First-principles data

| Crystal | Space group | Method | Remark | Result | experimental value |
|---|---|---|---|---|---|
| SrMg2N2 | P-3m1, No. 164 | diffusion Monte Carlo on cohesion (with LDA's fixed nodes, against r2SCAN+rVV10) | - | change in cohesive energy on going from DFT to diffusion QMC -0.25 eV atom⁻¹ | - |
| GdCuO2 | R-3m, No. 166 | r2SCAN+U | not an altermagnet | current spin polarization P (maximized over direction) 0.00 %; largest altermagnetic splitting between spin-up and spin-down bands 0.00 eV; average altermagnetic (AM) splitting of opposite-spin bands 0.000 eV | - |
| Ca2BiMnO6 | P21/c, No. 14 | hybrid DFT (HSE06) | - | computed energy gap 1.39 eV | - |
| Gd2CoOs3Ge4 | P-4m2, No. 115 | DFT (r2SCAN) | - | cell volume per atom 17.4 Å3/atom | - |
| sibirskite (CaBO2(OH)) | - | DFT (r2SCAN) | - | cell volume per atom 10.6 Å3/atom | volume 10.61 Å³/atom (diffraction) |
| HgSbP | C2 | r2SCAN+rVV10 | - | magnetic moment per atom 0.00 μB per atom | - |
| Ba3Zr2O7 | I4/mmm, No. 139 | derived from the RPA on the volume (on r2SCAN's orbitals) | - | ρ_RPA 6.10 g/cc | - |
| Bi2Fe4O9 | Pbam, No. 55 | r2SCAN+U | - | shear modulus of elasticity 45 GPa; E-modulus 116 GPa | - |